Q: What does vdW-DF-C09 give for PdNi<sub>2</sub>CoIn<sub>2</sub> (Cmmm, #65)?
A: The density of electronic states g(E) within roughly 0.2 eV on either side of the Fermi level is 1.125 states/eV per atom, the spin polarization around the Fermi energy is -55.36 % and the maximum local spin moment is 2.012 μB.

Task: estimate the TM result for LaIrPb<sub>2</sub> (Cmcm, #63).
Answer: density of electronic states g(E) within roughly 0.2 eV on either side of the Fermi level 0.552 states/eV per atom

Q: What does optPBE-vdW give for HfPdNiAl (P-3m1)?
A: The density of electronic states g(E) within roughly 0.2 eV on either side of the Fermi level is 0.567 states/eV per atom.

Task: estimate the HSE06 result for RhNiZnGa (F-43m, #216) (+3.6% (110) biaxial strain).
Answer: density of electronic states g(E) within roughly 0.2 eV on either side of the Fermi level 0.292 states/eV per atom, avg. Fermi velocity v<sub>F</sub> 7.125 10⁵ m/s, strain energy 22.47 meV/atom and mean in-plane stress (negative in compression) 7.332 GPa

Q: What does r²SCAN give for Cr3Ir (Pm-3n) (at 5 GPa)?
A: The density of electronic states g(E) within roughly 0.2 eV on either side of the Fermi level is 1.398 states/eV per atom.

Task: estimate the HSE06 result for CuAg<sub>4</sub> (Immm, #71).
Answer: density of electronic states g(E) within roughly 0.2 eV on either side of the Fermi level 0.218 states/eV per atom

Q: What does HSE06 give for GdCoGe<sub>3</sub> (I4mm, #107)?
A: The density of electronic states g(E) within roughly 0.2 eV on either side of the Fermi level is 0.246 states/eV per atom, the spin polarization around the Fermi energy is -3.43 % and the maximum local spin moment is 7.104 μB.

Task: estimate the LDA result for WSe<sub>2</sub> (tungsten(IV) selenide) (R-3m, #166).
Answer: density of electronic states g(E) within roughly 0.2 eV on either side of the Fermi level 0.289 states/eV per atom

Q: What does LAK give for Ir<sub>2</sub>Ge<sub>3</sub> (C2/c, #15)?
A: The density of electronic states g(E) within roughly 0.2 eV on either side of the Fermi level is 0.158 states/eV per atom.

Q: What does HISS give for Hf<sub>2</sub>Cu<sub>2</sub>GeSiAs<sub>2</sub> (P-4m2, #115)?
A: The density of electronic states g(E) within roughly 0.2 eV on either side of the Fermi level is 0.108 states/eV per atom.

Q: What does LDA give for Cr<sub>3</sub>Ge (Fm-3m, #225)?
A: The density of electronic states g(E) within roughly 0.2 eV on either side of the Fermi level is 1.033 states/eV per atom, the avg. Fermi velocity v<sub>F</sub> is 2.817 10⁵ m/s, the maximum local spin moment is 0.000 μB and the spin polarization around the Fermi energy is -61.04 %.

Q: What does SOGGA11 give for Ta<sub>3</sub>PdAu<sub>2</sub> (P4/mmm, #123)?
A: The density of electronic states g(E) within roughly 0.2 eV on either side of the Fermi level is 0.638 states/eV per atom.

Task: estimate the r²SCAN result for Al4N2AsSb (P3m1) (at 15 GPa).
Answer: density of electronic states g(E) within roughly 0.2 eV on either side of the Fermi level 0.234 states/eV per atom

Q: What does HSE06 give for Cu<sub>3</sub>AsS<sub>4</sub> (P-43m, #215) (-1.6% (001) biaxial strain)?
A: The density of electronic states g(E) within roughly 0.2 eV on either side of the Fermi level is 0.092 states/eV per atom.

Task: estimate the LDA result for Mo<sub>2</sub>Ni (I4/mcm, #140) (-0.8% (001) biaxial strain).
Answer: density of electronic states g(E) within roughly 0.2 eV on either side of the Fermi level 1.062 states/eV per atom

Q: What does HSE06 give for WCo (Pmma, #51)?
A: The density of electronic states g(E) within roughly 0.2 eV on either side of the Fermi level is 0.630 states/eV per atom, the avg. Fermi velocity v<sub>F</sub> is 5.073 10⁵ m/s, the shear modulus (VRH average) is 99.09 GPa, the VRH-averaged elastic modulus E is 269.2 GPa, the Hill-averaged Poisson ratio is 0.358 and the isotropic aggregate V<sub>P</sub> is 5.309 km s⁻¹.

Q: What does LDA (VWN) give for Fe<sub>2</sub>ZrSn<sub>2</sub> (I4/mmm, #139)?
A: The density of electronic states g(E) within roughly 0.2 eV on either side of the Fermi level is 0.988 states/eV per atom, the spin polarization around the Fermi energy is -52.19 % and the maximum local spin moment is 2.334 μB.

Measurements on unstrained NiMnSb (F-43m) find an ordered moment of 3.79 μB (for Mn, 15 K, polarized neutron scattering).
Q: What does WC give for half-Heusler NiMnSb (F-43m, #216) (+2.25% (001) biaxial strain)?
A: The density of electronic states g(E) within roughly 0.2 eV on either side of the Fermi level is 0.251 states/eV per atom, the avg. Fermi velocity v<sub>F</sub> is 7.958 10⁵ m/s, the spin polarization around the Fermi energy is 95.57 % and the maximum local spin moment is 3.601 μB.

Task: estimate the PBEsol result for Ga<sub>4</sub>NAs<sub>3</sub> (Cm, #8) (shear strain of +2.25% between the [010] and [100] directions).
Answer: density of electronic states g(E) within roughly 0.2 eV on either side of the Fermi level 0.061 states/eV per atom, strain energy 1.188 meV/atom and σ<sub>shear</sub> 0.849 GPa

Task: estimate the PBEsol result for ZrW<sub>2</sub>MoSi<sub>4</sub> (C2/m, #12).
Answer: density of electronic states g(E) within roughly 0.2 eV on either side of the Fermi level 0.578 states/eV per atom

Q: What does HSE06 give for Y4Ir3Au (P4/mmm) (at 3 GPa) (remark: doubtful)?
A: The density of electronic states g(E) within roughly 0.2 eV on either side of the Fermi level is 0.339 states/eV per atom.

Q: What does r²SCAN give for Ti2PdNiSi4 (Pm) (-3.6% uniaxial strain along [010])?
A: The density of electronic states g(E) within roughly 0.2 eV on either side of the Fermi level is 0.385 states/eV per atom, the strain energy is 4.004 meV/atom and the stress along the uniaxial loading direction (positive for tension) is -1.815 GPa.

Task: estimate the HSE06 result for Y2C electride (R-3m).
Answer: density of electronic states g(E) within roughly 0.2 eV on either side of the Fermi level 0.463 states/eV per atom and avg. Fermi velocity v<sub>F</sub> 3.972 10⁵ m/s

Task: estimate the WC result for monoclinic barium bismuth oxide (C2/m, #12) (-3% uniaxial strain parallel to [001]).
Answer: density of electronic states g(E) within roughly 0.2 eV on either side of the Fermi level 0.099 states/eV per atom, strain energy 7.189 meV/atom and stress along the uniaxial loading direction (positive for tension) -4.392 GPa